According to GGA-PBEsol, α-quartz GeO2 (P3221) has an εs of 6.4. As measured, GeO2 (P42/mnm) has a static permittivity of 14.5 (single crystal, in the basal plane, infrared reflectance).

According to GGA-PBEsol, tetragonal hafnium oxide (HfO2) (P42/nmc) (+1% biaxial strain in the (001) plane) (remark: doubtful) has an εs of 120.7. When unstrained HfO2 (phase not stated) is measured, the static permittivity is 25 (bulk value).